Computed values

We ran hybrid DFT (HSE06) on Pd3Y2Zn (P4/mmm, no. 123) and found that its mean atomic volume is 19.1 Å³ per atom.

When Te (R-3, no. 148) (P = 1 GPa) is calculated with DFT (LDA), the mean atomic volume is 31.1 Å³ per atom. Measurements on Te (P3121) at ambient pressure find a volume of 33.99 Å³/atom (diffraction).